Calculated properties

In5GaN6 (space group Pmm2) (biaxial ε∥ = +3%, (001) plane) was studied in PBE, where its lattice parameter a equals 3.608 angstrom, its lattice parameter b equals 10.88 angstrom, its unit cell dimension c equals 4.769 angstrom, its theoretical density equals 6.459 g cm⁻³, its nearest-neighbor distance averaged over all atoms equals 2.127 angstrom and its shortest bond length from N to its first coordination sphere equals 1.991 angstrom.
mitrofanovite Pt3Te4 (space group R-3m) (+0.8% biaxial strain in the (0001) plane) was studied in PBE+D3(BJ), where its lattice parameter a equals 4.037 angstrom, its unit cell dimension c equals 34.51 angstrom, its theoretical density equals 11.21 g cm⁻³, its nearest-neighbor distance averaged over all atoms equals 2.657 angstrom, its shortest bond length from Te to its first coordination sphere equals 2.624 angstrom and its maximum first-shell bond length around tellurium equals 2.701 angstrom. Measurements on unstrained Pt3Te4 (R-3m) find a = 3.988, c = 35.39 Å (diffraction).
Within r2SCAN, MoN (space group P63/mmc) (+1.6% uniaxial strain along [0001]) is found to have a lattice parameter a of 2.839 angstrom, a unit cell dimension c of 11.58 angstrom, a theoretical density of 9.032 g cm⁻³, a nearest-neighbor distance averaged over all atoms of 2.167 angstrom, a shortest bond length from N to its first coordination sphere of 2.146 angstrom and a maximum first-shell bond length around nitrogen of 2.230 angstrom. As measured, unstrained MoN (hexagonal) has a density of 9.2 g/cm³ (298 K).
Hf2ZrTiN4 (space group P2/m) (+2% biaxial strain in the (100) plane) was studied in PBEsol, where its lattice parameter a equals 5.382 angstrom, its lattice parameter b equals 3.214 angstrom, its unit cell dimension c equals 5.560 angstrom, its theoretical density equals 10.16 g cm⁻³, its nearest-neighbor distance averaged over all atoms equals 2.230 angstrom and its shortest bond length from Zr to its first coordination sphere equals 2.270 angstrom.
Within PBEsol, Rh (space group Fm-3m) is found to have a lattice parameter a of 3.780 angstrom, a theoretical density of 12.66 g cm⁻³, a nearest-neighbor distance averaged over all atoms of 2.673 angstrom, a shortest bond length from Rh to its first coordination sphere of 2.673 angstrom and a maximum first-shell bond length around rhodium of 2.673 angstrom. In the lab, it shows a = 3.8 Å (fcc, 298 K) and a density of 12.5 g/cm³ (fcc, 298 K).
RbKH4N2 (space group Pm) (uniaxial [100] strain of -0.75%) was studied in LDA, where its lattice parameter a equals 4.520 angstrom, its lattice parameter b equals 3.698 angstrom, its unit cell dimension c equals 6.102 angstrom, its theoretical density equals 2.575 g cm⁻³, its nearest-neighbor distance averaged over all atoms equals 1.464 angstrom and its shortest bond length from K to its first coordination sphere equals 2.750 angstrom.
Li4AsH (space group I41/a) (uniaxial [001] strain of -2.25%) was studied in PBEsol, where its lattice parameter a equals 5.372 angstrom, its unit cell dimension c equals 12.21 angstrom, its theoretical density equals 1.955 g cm⁻³, its nearest-neighbor distance averaged over all atoms equals 1.975 angstrom, its shortest bond length from H to its first coordination sphere equals 1.867 angstrom and its maximum first-shell bond length around hydrogen equals 1.867 angstrom.
Within PBEsol, Sc2GaAlO6 (space group P-6m2) is found to have a lattice parameter a of 3.257 angstrom, a unit cell dimension c of 11.62 angstrom, a theoretical density of 4.397 g cm⁻³, a nearest-neighbor distance averaged over all atoms of 1.939 angstrom, a shortest bond length from Al to its first coordination sphere of 1.856 angstrom and a maximum first-shell bond length around aluminum of 1.880 angstrom.
Within PBE+D3(BJ), Bi4S3Te3 (space group R3m) (uniaxial [1-100] strain of +2%) is found to have a lattice parameter a of 4.246 angstrom, a unit cell dimension c of 57.12 angstrom, a theoretical density of 7.437 g cm⁻³, a nearest-neighbor distance averaged over all atoms of 2.955 angstrom, a shortest bond length from Te to its first coordination sphere of 3.021 angstrom and a maximum first-shell bond length around tellurium of 3.043 angstrom.
Within PBEsol, Ta2Nb3N5 (space group P-6m2) (biaxial ε∥ = +1.6%, (0001) plane) is found to have a lattice parameter a of 2.978 angstrom, a unit cell dimension c of 14.24 angstrom, a theoretical density of 10.79 g cm⁻³, a nearest-neighbor distance averaged over all atoms of 2.229 angstrom, a shortest bond length from Nb to its first coordination sphere of 2.230 angstrom and a maximum first-shell bond length around niobium of 2.238 angstrom.
SnPbGe2 (space group Pmn21) (biaxial ε∥ = -3%, (001) plane) was studied in r2SCAN, where its lattice parameter a equals 4.271 angstrom, its lattice parameter b equals 8.555 angstrom, its unit cell dimension c equals 6.412 angstrom, its theoretical density equals 6.679 g cm⁻³, its nearest-neighbor distance averaged over all atoms equals 2.650 angstrom and its shortest bond length from Pb to its first coordination sphere equals 2.703 angstrom.
Within PBE, YGaAl2O6 (space group R32) (R32 configuration, 100% heteroatomic pairs) is found to have a lattice parameter a of 5.167 angstrom, a unit cell dimension c of 27.56 angstrom, a theoretical density of 4.826 g cm⁻³ and a nearest-neighbor distance averaged over all atoms of 1.957 angstrom.
Th3Al2 (space group P4/mbm) was studied in r2SCAN, where its lattice parameter a equals 8.595 angstrom, its unit cell dimension c equals 3.731 angstrom, its theoretical density equals 9.038 g cm⁻³, its nearest-neighbor distance averaged over all atoms equals 3.034 angstrom, its shortest bond length from Th to its first coordination sphere equals 3.123 angstrom and its maximum first-shell bond length around thorium equals 3.731 angstrom. In the lab, it shows a = 8.125, c = 4.217 Å (U3Si2 type) and a density of 8.98 g/cm³ (tetragonal, powder, experimental density).
In2Ga2P2SbAs (space group Pmm2) was studied in PBE, where its lattice parameter a equals 4.181 angstrom, its lattice parameter b equals 4.229 angstrom, its unit cell dimension c equals 12.01 angstrom, its theoretical density equals 4.910 g cm⁻³ and its nearest-neighbor distance averaged over all atoms equals 2.522 angstrom.
BaSrHfTiO6 (space group Pmm2) was studied in PBE, where its lattice parameter a equals 5.733 angstrom, its lattice parameter b equals 5.737 angstrom, its unit cell dimension c equals 4.160 angstrom, its theoretical density equals 6.641 g cm⁻³ and its nearest-neighbor distance averaged over all atoms equals 2.128 angstrom.
Within rev-vdW-DF2, PtReS4 (space group P2/m) is found to have a lattice parameter a of 5.123 angstrom, a lattice parameter b of 3.335 angstrom, a unit cell dimension c of 6.339 angstrom, a theoretical density of 7.819 g cm⁻³, a nearest-neighbor distance averaged over all atoms of 2.393 angstrom and an angle between the a and c axes of the conventional cell of 92.33 degrees.